Simulation summary

Q: What does SevenNet-0+D3(BJ) (machine-learned potential) give for Bi₄Ni₄Ti₃ in I-42m?
A: The volume per atom is 19 Å³ per atom.

Q: What does HSE06 hybrid DFT give for Ti₆C₂N in P4₂/mnm?
A: The volume per atom is 13 Å³ per atom.

Q: What does r2SCAN meta-GGA give for CuAu₅ in Amm2?
A: The volume per atom is 17 Å³ per atom.

Task: estimate the r2SCAN meta-GGA result for Ni₅Ge in Cmme.
Answer: volume per atom 11 Å³ per atom

Task: estimate the GGA-PBEsol result for InNa₅O₄ in Pmmn.
Answer: volume per atom 15 Å³ per atom

Q: What does PET-MAD-S 1.6 (machine-learned potential) give for MgZn3Ag2F10 in Cm?
A: The volume per atom is 13 Å³ per atom.

Q: What does N12 give for SrGe₂Sb₂ in C2/m?
A: The volume per atom is 27 Å³ per atom.

Task: estimate the r2SCAN meta-GGA result for Sc8FeCu2 in C2/m.
Answer: volume per atom 20 Å³ per atom

Q: What does PET-MAD-S 1.6 (machine-learned potential) give for InSn3 in P-6m2?
A: The volume per atom is 27 Å³ per atom.

Q: What does MACE-MPA-0 (machine-learned potential) give for LiSr4Ta2NbO12 in I4/mmm?
A: The volume per atom is 13 Å³ per atom.

Task: estimate the HSE06 hybrid DFT result for SiSnBi in Cm.
Answer: volume per atom 25 Å³ per atom

Task: estimate the r2SCAN+SOC result for PtLaSi₂ in Cmcm.
Answer: volume per atom 20 Å³ per atom

Task: estimate the MACE-MPA-0+D3(BJ) (machine-learned potential) result for Cs2Au4AsP in Amm2.
Answer: volume per atom 32 Å³ per atom

Task: estimate the r2SCAN meta-GGA result for LaCaAu2Ga2 in C2/m.
Answer: volume per atom 23 Å³ per atom

Q: What does GGA-PBEsol give for HfV8Mo2W in P3m1?
A: The volume per atom is 14 Å³ per atom.

Task: estimate the PET-MAD-S 1.6 (machine-learned potential) result for FeSi2 in P4/mmm.
Answer: volume per atom 12 Å³ per atom
Measurements on FeSi2 (P4/mmm) find a volume of 12.47 Å³/atom (diffraction).

Task: estimate the HSE06 hybrid DFT result for BaSbO₂Cl in Cmcm.
Answer: volume per atom 21 Å³ per atom
When BaSbO2Cl (Cmcm) is measured, the volume is 20.63 Å³/atom (diffraction).

Task: estimate the r2SCAN meta-GGA result for InGa₃As₃Sb in Cm.
Answer: volume per atom 26 Å³ per atom

Task: estimate the r2SCAN meta-GGA result for Ti₂Hf₂P₅ in C2/m.
Answer: volume per atom 18 Å³ per atom

Task: estimate the PET-OMat-S (machine-learned potential) result for Pd₂Pt₂Co in I4/mmm.
Answer: volume per atom 15 Å³ per atom

Task: estimate the SevenNet-0 (machine-learned potential) result for PtRh₂Ir in R-3m.
Answer: volume per atom 15 Å³ per atom

Q: What does PET-OMat-S (machine-learned potential) give for MgNiSi in Pnma?
A: The volume per atom is 14 Å³ per atom.

Q: What does r2SCAN meta-GGA give for SrO (strontium oxide) in P4₂/mnm (remark: doubtful: two programs disagree under PBEsol)?
A: The volume per atom is 23 Å³ per atom.
When SrO (Fm-3m) is measured, the volume is 17.19 Å³/atom (298 K, diffraction).

Q: What does PET-OMAD-S (machine-learned potential) give for ordered SrSe₀.₇₅Te₀.₂₅ in I4/mmm?
A: The volume per atom is 31 Å³ per atom.